Calculated properties

Q: What does r2SCAN give for BVO4 (I-4) (+0.8% uniaxial strain along [110])?
A: The directionally averaged hole effective mass (harmonic mean) is 2.202 mₑ.

Q: What does PET-OMat-S (machine-learned potential) give for Co2 Mn2 N1 (Cmmm) ([010]–[100] shear strain: +4.5%)?
A: The E(ε) − E(0) is 5.213 meV/atom and the shear component of the stress tensor is 3.177 GPa.

Task: estimate the r2SCAN result for Ga1 In2 N3 (P3m1).
Answer: B<sub>0</sub> 152 GPa

Task: estimate the MACE-MPA-0 (machine-learned potential) result for Au4 Be1 S6 (R-3m) (remark: without LO-TO splitting).
Answer: highest phonon wavenumber at q = 0 (without LO–TO splitting) 296 cm-1

In experiments on FePt (P4/mmm), the ordered moment is 2.8 μB (for Fe, by neutron diffraction, on a bulk sample).
Task: estimate the LDA (VWN) result for L10 iron platinum (P4/mmm).
Answer: average DOS within approximately ±0.2 eV of the Fermi level 0.680 states/eV per atom, spin polarization near the Fermi level -30.46 % and maximum site-projected spin moment 2.777 μB

Q: What does PET-MAD-S 1.6 (machine-learned potential) give for S1 Se2 Sn4 Te1 (Pmm2) (under biaxial strain of +2% in the (001) plane)?
A: The E(ε) − E(0) is 5.292 meV/atom and the avg. in-plane stress (+ = tension) is 1.431 GPa.

Task: estimate the PBEsol result for O8 V1 Zr3 (Pm-3m).
Answer: lattice parameter along the a axis 4.985 angstrom, ρ<sub>calc</sub> 6.065 g/cm^3 and average nearest-neighbour interatomic distance 2.126 angstrom

Task: estimate the RPBE result for H2 Mo1 O6 Zr1 (R-3) (remark: doubtful: it includes the strain energy of another functional's geometry).
Answer: E<sub>form</sub> -1.59 eV atom⁻¹

Q: What does LDA give for Ba1 Ge1 Mn1 (P4/nmm) (under biaxial strain of -2.4% in the (001) plane)?
A: The net magnetization is 0.00 μ_B/atom.

Task: estimate the PBE+D3(BJ) result for WReS2Se2 (P3m1).
Answer: cell volume per atom 18.3 Å³/atom

Q: What does r2SCAN give for SnSi5C4Ge2 (P3m1) (+1.5% biaxial strain in the (10-10) plane)?
A: The cell volume per atom is 14.7 Å³/atom.

As measured, unstrained BPO4 (P3121) has a volume of 9.48 Å³/atom (diffraction).
Task: estimate the PET-MAD-S 1.6 (machine-learned potential) result for BPO4 (P1) (-2% biaxial strain in the (001) plane).
Answer: cell volume per atom 9.7 Å³/atom

Q: What does PBEsol give for a freestanding sheet of molybdenum(IV) selenide (MoSe<sub>2</sub>) (+2% in-plane uniaxial strain perpendicular to the shortest lattice vector, other dimensions fixed)?
A: The E(ε) − E(0) is 4.058 meV/atom and the σ<sub>2D</sub> (uniaxial, tensile positive) is 2.223 N/m.

Q: What does WC give for Mg1 Pb1 Se1 Te1 (P3m1) (P = 3 GPa)?
A: The directionally averaged hole effective mass (harmonic mean) is 0.402 mₑ.

Task: estimate the PW91 result for O8 Ta2 Ti1 W1 (Pm) (using the V<sub>2</sub>WTiO<sub>8</sub> cell parameters).
Answer: average DOS within approximately ±0.4 eV of the Fermi level 0.472 states/eV per atom

Task: estimate the PET-OMat-S (machine-learned potential) result for Ga2 N1 P1 (P3m1).
Answer: lowest optical phonon frequency at Γ (imaginary shown as negative) 90.87 cm-1

Task: estimate the MACE-MPA-0 (machine-learned potential) result for TiW2NbO8 (Pmmm) (remark: doubtful: it relaxed to a cell whose proportions differ from the given one's by over 8%).
Answer: cell volume per atom 12.1 Å³/atom

Q: What does PBE+D3(BJ) give for Br1 In2 P1 (R3m)?
A: The cell volume per atom is 32.2 Å³/atom.

Task: estimate the PBEsol result for Al1 Bi1 O6 Sc2 (P-6m2).
Answer: directionally averaged hole effective mass (harmonic mean) 0.920 mₑ

Q: What does PBE give for Sr2TiSnO6 (P4/m) (-2.25% biaxial strain in the (110) plane, other dimensions held)?
A: The average nearest-neighbour interatomic distance is 2.090 angstrom, the d<sub>min</sub>(Ti–first shell) is 1.926 angstrom and the first-shell Ti bond distance (max.) is 1.991 angstrom.

Task: estimate the MACE-MPA-0 (machine-learned potential) result for IrAg2CuAl2 (P-4m2) (at 16 GPa).
Answer: cell volume per atom 16.2 Å³/atom

Task: estimate the PBEsol result for MgCr2O4 (Fd-3m) (-2.4% uniaxial strain along [111]) (remark: not the ground state).
Answer: conduction-band effective mass 0.98 mₑ

Task: estimate the MS2 result for Fe1 Mo2 (P-3m1) (P-3m1-ordered, unlike-pair fraction 67%).
Answer: net magnetization 0.64 μ_B/atom

Q: What does PBEsol give for In6NSb5 (Pm)?
A: The average DOS within approximately ±0.4 eV of the Fermi level is 0.212 states/eV per atom.

Q: What does r2SCAN give for C1 Hf7 N6 (R-3m) (under biaxial strain of -2% in the (0001) plane)?
A: The theoretical bandgap is 0.00 eV.

Q: What does MACE-MPA-0 (machine-learned potential) give for hcp platinum (P6<sub>3</sub>/mmc) (remark: without LO-TO splitting)?
A: The highest phonon wavenumber at q = 0 (without LO–TO splitting) is 155 cm-1.

Task: estimate the PET-MAD-S 1.6 (machine-learned potential) result for Mo1 P4 Ta1 V2 (P-6m2) (under biaxial strain of -2% in the (0001) plane).
Answer: E(ε) − E(0) 11.53 meV/atom and avg. in-plane stress (+ = tension) -6.864 GPa

Q: What does PBE give for F4 Ga1 Tl1 (I-4m2)?
A: The B<sub>0</sub> is 19 GPa.

Q: What does r2SCAN give for a freestanding sheet of vanadium(IV) sulfide (VS<sub>2</sub>) (remark: doubtful)?
A: The mean in-plane stiffness (2D Young's modulus) is 81.59 N/m and the maximum site-projected spin moment is 1.187 μB.

In the lab, LiFeO2 (tetragonal, I41/amd) shows an ordered moment of 4.5 μB (for Fe, 77 K).
Q: What does r2SCAN give for lithium iron dioxide (LiFeO<sub>2</sub>) (P6<sub>3</sub>mc) (remark: not the ground state)?
A: The maximum site-projected spin moment is 4.089 μB.

When ThFe2 (I4/mmm) is measured, the volume is 26.69 Å³/atom (diffraction).
Task: estimate the PBEsol result for ThFe2 (Fd-3m).
Answer: cell volume per atom 15.8 Å³/atom

Task: estimate the PET-OMat-S (machine-learned potential) result for Cl5 Cu6 I1 (Cmmm).
Answer: E<sub>form</sub> -0.29 eV atom⁻¹